Computed values

Task: estimate the HSE06 result for La4O4Se2S (Amm2).
Answer: BTE-calculated a-axis lattice thermal conductivity κL at T = 300 K at the HSE06 level 3.91 W m⁻¹ K⁻¹, phononic thermal conductivity κph parallel to the crystallographic b axis at 300 K from the BTE at the HSE06 level 5.26 W m⁻¹ K⁻¹, HSE06 lattice thermal conductivity κ_lat in the c direction at 300 K from the phonon Boltzmann equation 2.05 W m⁻¹ K⁻¹, phonon MFP at 50% of cumulative κL at 300 K from the HSE06 Boltzmann transport equation 12.4 nm, average lattice thermal conductivity without isotope scattering at 300 K from the Boltzmann transport equation using HSE06 3.76 W m⁻¹ K⁻¹ and 4-phonon scattering normalised by total scattering for heat-transporting modes at 300 K (phonon Boltzmann equation, HSE06 hybrid DFT) 6.4 %

Task: estimate the r²SCAN+rVV10 result for Ca2Si5N8 (Cc).
Answer: calculated bandgap 3.73 eV
In the lab, it shows a band gap of 4.96 eV (monoclinic, powder, diffuse reflection spectroscopy).

Q: What does r²SCAN+rVV10 give for CaMg5Bi4 (P-3m1)?
A: The bulk elastic modulus is 41 GPa.

Task: estimate the Boltzmann equation in r²SCAN, with Hg's mass set to 69.7 result for Cu2HgSnTeS3 (Cm) (temperature: 300, mass of: Hg, mass: 69.7) (remark: without scattering by electrons).
Answer: b-axis lattice thermal conductivity at 300 K (BTE, r2SCAN) with the atomic mass of one element changed 2.81 W m⁻¹ K⁻¹ and lattice thermal conductivity along the c axis at 300 K (BTE, r2SCAN, one element's mass modified) 2.21 W m⁻¹ K⁻¹

Q: What does r2SCAN give for Pd6Ag2P (Fm-3m)?
A: The modulus of rigidity is 27 GPa and the elastic modulus (E) is 78 GPa.

Q: What does HSE06+D3 give for Cd(OH)Br (P63mc)?
A: The volume is 15.8 Å3/atom.

Task: estimate the HSE06 result for ScS2 (C2/m).
Answer: calculated bandgap 1.53 eV

Task: estimate the r2SCAN result for Cu9S5 (R-3m).
Answer: magnetic moment per atom 0.00 μ_B/atom

Task: estimate the r²SCAN+rVV10 result for AgNbS2 (P63mc).
Answer: formation energy from the elements -0.91 eV atom⁻¹

Q: What does r2SCAN give for a (210)-oriented surface of cubic Ba2YTaO6?
A: The γ_surf is 1.30 J m⁻².

Q: What does r²SCAN, for the best-conducting or the mean polarisation give for La4GeAsTe2 (R-3m) (remark: above a zero of ε1 at 0.79 eV that is too damped to count)?
A: The lowest plasmon energy (best-conducting or mean polarization) is 10.39 eV.

Q: What does r2SCAN give for Ti2VMo2 (R-3m)?
A: The formation energy from the elements is -0.07 eV atom⁻¹.